Ga3As2Sb in P3m1 by PBE+D3(BJ) → E_f -0.22 eV atom⁻¹
Ba₂CaPb₃O₉ in P3̄m1, No. 164 by SevenNet-0 (machine-learned potential) → E_f -1.65 eV atom⁻¹
WSTe in P-6m2 by PBE+D3(BJ) → E_f -0.45 eV atom⁻¹
CoPt in Pm3̄m, No. 221 by MS2 (remark: doubtful: it includes the strain energy of another functional's geometry) → E_f 0.14 eV atom⁻¹ [experiment: CoPt (P4/mmm): formation enthalpy = -25 kJ/mol (thermochemical compilation)]
NiSBr in Pmmn, No. 59 by rev-vdW-DF2 → E_f -0.52 eV atom⁻¹
rock salt GeTe by r²SCAN → E_f 0.01 eV atom⁻¹ [experiment: GeTe (R3m): formation enthalpy = -7.8 kcal/mol (298 K)]
PbGe2SiO8 in Pmmm by SevenNet-l3i5 (machine-learned potential) → E_f -1.44 eV atom⁻¹
ordered In₀.₇₅Ga₀.₂₅P₀.₂₅Sb₀.₇₅ in Pmm2, No. 25 by PET-OMAD-S (machine-learned potential) → E_f -0.09 eV atom⁻¹
Ta₅V₅N₁₂ in P321, No. 150 by r2SCAN+rVV10 (remark: doubtful: it includes the strain energy of another functional's geometry) → E_f -1.31 eV atom⁻¹
Ga₂PI in R3m, No. 160 by rev-vdW-DF2 → E_f -0.24 eV atom⁻¹
CdGeNBi in P3m1 by PET-OMat-S (machine-learned potential) → E_f 0.35 eV atom⁻¹
MgOsP₂ in R3m, No. 160 by PBE → E_f 0.00 eV atom⁻¹
Rb₂PtGe₂ in P3̄m1, No. 164 by r²SCAN → E_f -0.13 eV atom⁻¹
MgIn₂O₄ in I4/mmm, No. 139 by MACE-MPA-0 (machine-learned potential) → E_f -1.62 eV atom⁻¹
ordered Ga₂S₁.₅Se₁.₅ in P2/m, No. 10 by PBE+D3(BJ) → E_f -0.56 eV atom⁻¹
ordered GeS₀.₁₂₅Se₀.₈₇₅ in Pm, No. 6 by PBEsol (remark: doubtful: it includes the strain energy of another functional's geometry) → E_f -0.24 eV atom⁻¹
Co3PdSiGe in Pm by r²SCAN (remark: doubtful: it includes the strain energy of another functional's geometry) → E_f -0.18 eV atom⁻¹
ZrTiAs2 in P3m1, P3m1 order with 32% unlike pairs by PBE (remark: doubtful: it includes the strain energy of another functional's geometry) → E_f -1.03 eV atom⁻¹
PdWTe₄ in P3̄m1, No. 164 by SevenNet-0 (machine-learned potential) (remark: doubtful: it includes the strain energy of another functional's geometry) → E_f -0.24 eV atom⁻¹
TiReS₂Te₂ in P6̄m2, No. 187 by r2SCAN+D3(BJ) (remark: doubtful: it includes the strain energy of another functional's geometry) → E_f -0.45 eV atom⁻¹
LiZn₂Al₂ in P4/nmm, No. 129 by PBEsol → E_f 0.02 eV atom⁻¹
CaNiO₂ in R3̄m, No. 166 by PBEsol (remark: doubtful: it includes the strain energy of another functional's geometry) → E_f -1.82 eV atom⁻¹
Hf₂ZrNbSe₈ in P3̄m1, No. 164 by PBE (remark: doubtful: it includes the strain energy of another functional's geometry) → E_f -1.21 eV atom⁻¹
CuNi3Al4 in P4/mmm by PBEsol → E_f -0.58 eV atom⁻¹
ordered Cd₀.₅Hg₀.₅Se in P4̄m2, No. 115 by MS2 → E_f -0.37 eV atom⁻¹
BaSrHfSnO₆ in F4̄3m, No. 216 by PBE (remark: doubtful: it includes the strain energy of another functional's geometry) → E_f -2.74 eV atom⁻¹
BaEuSi₄ in P3̄m1, No. 164 by PBE → E_f -0.44 eV atom⁻¹
Mg₂Zn₅STe₆ in R3m, No. 160 by PBE+D3 (remark: doubtful: it includes the strain energy of another functional's geometry) → E_f -0.55 eV atom⁻¹
W2RuIrO8 in Cmm2 by r²SCAN → E_f -1.64 eV atom⁻¹
Sc₆GaN₇ in Immm, No. 71 by PBEsol → E_f -1.79 eV atom⁻¹
Ge₂Al₂Se₅ in P3̄m1, No. 164 by rev-vdW-DF2 → E_f -0.54 eV atom⁻¹
CsAlSTe in Pmm2, No. 25 by r²SCAN → E_f -0.99 eV atom⁻¹